hexagonal TiPtAl intermetallic [P6<sub>3</sub>/mmc] | r2SCAN | maximum local moment m<sub>max</sub> 0.40 μ_B | magnetization 0.00 T | unsigned degree of spin polarisation at E<sub>F</sub> 0.0 % | energy of the lowest non-ferromagnetic order relative to the ferromagnetic state -5 meV per magnetic atom
K2BrCl5 [P21/m] | r²SCAN+rVV10 | enthalpy of formation -1.3 eV per atom
A15 Nb3Al [Pm-3n] | r2SCAN | crystal density 7.29 g cm⁻³ | ΔE vs. competing phases 37 meV atom⁻¹ | E<sub>coh</sub> 5.95 eV per atom | density of states at the Fermi level 1.65 per eV per atom; vs observed: density 7.272 g/cm³ (X-ray)
Li2AuBi [Fm-3m] | r2SCAN | crystal density 9.65 g cm⁻³ | ΔE vs. competing phases 63 meV atom⁻¹ | E<sub>coh</sub> 2.65 eV per atom | density of states at the Fermi level 0.30 per eV per atom
hexagonal Sr<sub>3</sub>Pt<sub>2</sub>Bi<sub>2</sub>I (strontium platinum bismuth iodide) [P6<sub>3</sub>/mmc] | r²SCAN+rVV10 | volume 31 A^3/atom
rhombohedral KNa<sub>2</sub>Au<sub>3</sub>Sb<sub>2</sub> (potassium sodium gold antimonide) [R-3m] | r2SCAN | crystal density 7.19 g cm⁻³ | ΔE vs. competing phases -8 meV atom⁻¹ | E<sub>coh</sub> 2.79 eV per atom
Cu3Au-type Au<sub>3</sub>Li | r2SCAN | total magnetic moment per atom 0.0 μB/atom
B2 rubidium iodide | r²SCAN+rVV10 | enthalpy of formation -1.7 eV per atom; vs observed: RbI (Fm-3m): formation enthalpy -328 kJ/mol (298 K)
ferroelectric LN [R3c] | HSE06, on the structure from r²SCAN | ion-clamped dielectric constant from the HSE06 hybrid functional 4.57; vs observed: electronic permittivity 4.5 (single crystal, at 1060 nm, square of refractive index at 1.06 um)
TaAu4 [I4/m] | r2SCAN | total magnetic moment per atom 0.0 μB/atom
tetragonal KPbBiF<sub>8</sub> (potassium lead bismuth fluoride) [I-4] | r2SCAN | volume 16 A^3/atom
YFeNiPt3 [P-6m2] | r2SCAN | maximum local moment m<sub>max</sub> 3.26 μ_B | magnetization 0.46 T | unsigned degree of spin polarisation at E<sub>F</sub> 24 % | energy of the lowest non-ferromagnetic order relative to the ferromagnetic state 8.4 meV per magnetic atom
monoclinic Ga<sub>2</sub>SrAsH<sub>2</sub> [Cm] | r2SCAN | crystal density 4.45 g cm⁻³ | ΔE vs. competing phases 42 meV atom⁻¹ | E<sub>coh</sub> 3.00 eV per atom
K2MgH2F2 [I4/mmm] | the Bethe-Salpeter equation (on r²SCAN's bands) | lowest singlet exciton binding energy from the Bethe–Salpeter equation 1.628 eV | energy of the first bright exciton relative to the lowest singlet exciton 0.000 meV | total oscillator strength f<sub>tot</sub> of the first bright exciton 8.76 per nm³ | first bright exciton's oscillator strength in its most strongly absorbed polarisation 13.1 per nm³ | energy of the lowest singlet exciton relative to the lowest triplet 760.3 meV
hexagonal NaCaBi intermetallic [P6<sub>3</sub>/mmc] | r²SCAN+rVV10 | total magnetic moment per atom 0.0 μB/atom
rhombohedral Bi<sub>2</sub>GeTe<sub>4</sub> [R3m] | rev-vdW-DF2 | total magnetic moment per atom 0.0 μB/atom
Cs2Ba2NH3 [R-3m] | G₀W₀@r²SCAN (with r²SCAN's spin-orbit coupling added) | calculated minimum direct band gap (G0W0+SOC) 2.07 eV | lowest direct bandgap relative to the fundamental bandgap (one-shot GW with spin-orbit interaction) 0.00 eV
orthorhombic Na<sub>5</sub>SbS<sub>4</sub>Cl<sub>2</sub> [Amm2] | r²SCAN, of the electrons alone, at long wavelengths | birefringence Δn 0.079 | real part of the refractive index 1.789
cubic lanthanum dihydride | PBEsol | electrical resistivity at 300 K 16 micro-ohm cm; vs observed: resistivity 30 μΩ cm (295 K)
cubic Cs<sub>2</sub>SeI<sub>6</sub> [Fm-3m] | G₀W₀@r²SCAN (with r²SCAN's spin-orbit coupling added) | calculated minimum direct band gap (G0W0+SOC) 1.92 eV | lowest direct bandgap relative to the fundamental bandgap (one-shot GW with spin-orbit interaction) 0.35 eV
trigonal Ti<sub>2</sub>CO<sub>2</sub> [P-3m1] | r²SCAN+rVV10 | crystal density 4.30 g cm⁻³ | E<sub>coh</sub> 6.94 eV per atom
tetragonal K<sub>2</sub>NaBa<sub>2</sub>Bi<sub>3</sub> intermetallic [I-42m] | r²SCAN+rVV10 | enthalpy of formation -0.8 eV per atom
LuYAl2O6 [Pmc21] | r2SCAN | crystal density 6.84 g cm⁻³ | ΔE vs. competing phases 10 meV atom⁻¹ | E<sub>coh</sub> 6.89 eV per atom
monoclinic TiSn<sub>6</sub>F<sub>16</sub> (titanium tin fluoride) [C2/c] | r²SCAN+rVV10 | enthalpy of formation -2.7 eV per atom